First-principles data

According to PBE+D3(BJ), ordered In₀.₇₅Ga₀.₂₅S (space group P3m1) has a ΔHf of -0.6 eV/atom. At the HSE level, a nanosheet of ScBiSb₂Se₃Te₃ (space group Pm) (layer number N = 1) shows a computed lowest direct band-gap energy E_dir of 1.671 eV. According to GLLB-SC, KLi₂PS₄ (space group I4̄2m) has a computed lowest direct band-gap energy E_dir of 4.393 eV. According to GGA-PBEsol, a neutral Vac_{Bi} center in C15 Au₂Bi (Bi-rich limit, 24-atom supercell) (remark: doubtful) has a defect formation energy of 1.2 eV. According to GGA-PBEsol, a W_{Zr} center in HfZrVN₃ (space group P3m1) (site fraction 1/4) (remark: doubtful: the cells may differ in a second way, such as a distortion that only some of them made, so their differences needn't come from the stated change) has a substitution energy of 3.3 eV. According to GGA-PBEsol, the (10-10) surface of CdZn2Se3 (space group P63mc) (10.6 Å film) has an electron affinity of 4.2 eV. According to DFT-LDA, a neutral Cr-on-Ti antisite (site 1 of 2) in Ti4VCrC4 (space group C2/m) (30-atom cell, from the pure elements) has a defect formation energy of 1.1 eV. According to RPBE, MnP (space group Pnma) has a magnetic moment per atom of 0.7 μB/atom. Experiment gives MnP (Pnma) a saturation moment per atom of 0.645 μB (MnP type, in a saturating field, ferromagnetic state; metamagnetic below 50 K). According to PET-OMAD-S (machine-learned potential), a neutral Vac_{Si} center (site 3 of 3) in ordered W₀.₇₅Mo₀.₂₅Si₂ (space group Immm) (relative to the pure elements, supercell of 36 atoms) has a defect formation energy of 2.2 eV. At the r²SCAN level, the (100) surface of Si5C3Ge2 (space group C2) (7.6 Å film) (remark: doubtful: the cells may differ in a second way, such as a distortion that only some of them made, so their differences needn't come from the stated change) shows an ionization potential (IP) of 4.5 eV. According to r²SCAN, Cu2SnS3 (space group Cc) has a length of lattice vector a of 6.641 Å, a unit-cell edge length b of 11.50 Å, a cell length c of 6.663 Å, a crystal density of 4.740 g/cm3, a mean nearest-neighbour (NN) spacing of 2.313 Å and a β (conventional cell) of 109.7 degrees. In experiments on Cu2SnS3 (Cc), a = 6.65, b = 11.53, c = 6.66 Å (powder, on the paper's own axes) and the density is 4.708 g/cm³ (monoclinic, single crystal, X-ray density). According to PBE+D3(BJ), a nanosheet of ordered In₀.₅Ga₀.₅Se (space group R3m) (2-layer stack) has an energy of cleavage of 0.3 J m⁻². According to r²SCAN, MgZn₂Te₃ (space group P3m1) has a length of lattice vector a of 4.392 Å and a cell length c of 21.71 Å. According to PBE+D3(BJ), a neutral Vac_{Sb} center (site 3 of 3) in BiSb₃SeTe₅ (space group Cm) (relative to the pure elements, supercell of 30 atoms) has a defect formation energy of 2.0 eV. At the GGA-PBEsol level, MgCd₃SSe₃ (112̄0) (space group R3m) (slab thickness = 10.6 Å) shows a mean nearest-neighbour (NN) spacing of 2.537 Å, a height difference between the highest and lowest nuclei in the film of 9.065 Å and a smallest interatomic separation of 2.455 Å. According to PBE+D3(BJ), ZrSnSe4 (space group P-3m1) has a length of lattice vector a of 3.789 Å and a cell length c of 24.16 Å. According to r²SCAN, FeMoSi₂ (001) (space group P2₁) (slab thickness = 9.4 Å) has a magnetic moment per atom of 0.6 μB/atom. At the GGA-PBE level, WMo₂ (001) (space group Fmmm) (slab thickness = 13.4 Å) shows a mean nearest-neighbour (NN) spacing of 2.691 Å, a height difference between the highest and lowest nuclei in the film of 11.03 Å and a smallest interatomic separation of 2.666 Å. At the GGA-PBEsol level, a neutral N_{C} center in Zr₂CN (space group P4/mmm) (relative to the pure elements, supercell of 32 atoms) shows a defect formation energy of -1.9 eV. At the DFT-LDA level, InGaSeTe (space group R3m) shows an elastic stiffness coefficient c13 of 13.18 GPa, an elastic stiffness coefficient c33 of 32.20 GPa, an elastic stiffness coefficient c44 of 10.41 GPa and a νH of 0.255. According to r²SCAN+D3(BJ), a Te_{S} center (site 4 of 6) in TaWMoS₆ (space group P3m1) (site fraction 1/24) has a DOS within ~0.4 eV of EF of 0.238 states/eV per atom. According to revPBE, a Zn_{Al} center in TiNbAlC (space group P3̄m1) (dopant: Zn, 25%) has a DOS within ~0.4 eV of EF of 0.410 states/eV per atom. According to HSE06@PBE, a nanosheet of Sb₂SeSTe (space group P2/m) (3-layer stack) has an ionization potential (IP) of 5.5 eV. According to GGA-PBEsol, a Cd_{Mg} center in SrMg₂Sb₂ (space group P3̄m1) (site fraction 1/12) has a substitution energy of 0.6 eV. According to GGA-PBE, Ga₂AlAs₃ (010) (space group Imm2) (slab thickness = 6.1 Å) has a mean nearest-neighbour (NN) spacing of 2.482 Å, a height difference between the highest and lowest nuclei in the film of 4.515 Å and a smallest interatomic separation of 2.469 Å. According to HSE06@PBE, a neutral Oᵢ center in ordered Sn₀.₇₅Si₀.₂₅O₂ (space group Cmmm) (24-atom host supercell) has a computed maximum bandgap in the neighbourhood of the Fermi energy of 3.307 eV and a computed energy gap between occupied and unoccupied states of 3.307 eV. At the GGA-PBE level, a film, in (110) orientation, of ordered Mg₀.₅Cd₀.₅ (ca. 8 Å thick, outermost cadmium exchanged for calcium) shows a work function Φ of 2.5 eV. At the HSE level, Sb substituting for Te (next to 3 Sc) in Sc2Ge2Te5 (space group P-3m1) (1 in 20) (remark: doubtful) shows a total spin magnetic moment of the cell of 0.500 μ_B and a max. atomic spin moment ms of 0.123 μ_B. According to optB88-vdW, a neutral Vac_{Ta} center (site 1 of 2) in Ta₂WMoS₈ (space group Pmm2) (relative to the pure elements, supercell of 24 atoms) has a defect formation energy of 6.1 eV. At the rev-vdW-DF2 level, a nanosheet of W₂MoS₆ (space group Cm) (layer number N = 1) shows an electron affinity of 4.3 eV. At the HSE level, w-InN (101̄0) (slab thickness = 12.4 Å) shows a computed Eg of 0.9 eV. In experiments on bulk InN (P63mc), the band gap is 0.7 eV (approximate). At the r²SCAN level, a neutral Si_{Ge} center in ordered PtGe₀.₂₅Si₀.₇₅ (space group Pmc2₁) (relative to the pure elements, supercell of 32 atoms) (remark: doubtful: it includes the strain energy of another functional's geometry) shows a defect formation energy of -0.4 eV.